First-principles data

With DFT-PBEsol, we obtain for paratellurite (tellurium dioxide) ((001) biaxial strain, ε = +3%) (remark: doubtful: two programs disagree under PBEsol) a hole mass (harmonic mean over directions) of 2.774 m_e. With SevenNet-0 (machine-learned potential), we obtain for Ca2Ta2Ni11Pd (I4/mmm) a volume of 13.6 Å³ per atom. Experiment gives CuPS3 (P42/mnm) at ambient pressure a band gap of 2.2 eV (298 K, UV-vis diffuse reflectance). With N12-SX, we obtain for CuPS3 (P42/mnm) (at 4 GPa) a computed smallest direct gap of 2.386 eV. Calculations on intermetallic V2Ru (I4/mmm) with DFT-PBEsol (remark: without LO-TO splitting) yield a top optical phonon of 356 cm⁻¹. Calculations on the titanium cobalt palladium silicide Ti2CoPd2Si4 (P-3m1) with DFT-PBEsol yield a volume of 15.3 Å³ per atom. Calculations on Nb2CSe2 (R-3m) (input structure in space group C2/m) with vdW-DF3-opt2 yield a computed band gap of 0.00 eV. With GAM, we obtain for chromium nitride (CrN) (I4/mmm) a net moment of 0.00 μB per atom. Calculations on intermetallic Ca5Cd2 (C2/c) with DFT-PBEsol yield a density of states within about 0.4 eV of the Fermi level of 0.965 states/eV per atom. With DFT-PBEsol, we obtain for the barium gold aluminum fluoride BaAuAlF6 (P312) (at 1.5 GPa) a volume of 15.8 Å³ per atom. In experiments on unstrained TaSe2 (P63/mmc), the volume is 21.75 Å³/atom (diffraction). Calculations on 6R-TaSe2 (R3m) (+1% uniaxial strain along [11-20]) with rVV10 yield a volume of 22.8 Å³ per atom. With DFT (r2SCAN), we obtain for the magnesium mercury selenide Mg3Hg2Se5 (I-4m2) a volume of 27.5 Å³ per atom. With PET-OMAD-S (machine-learned potential), we obtain for intermetallic In2Sn7 (P-31m) ((0001) biaxial strain, ε = -0.5%) a volume of 26.0 Å³ per atom.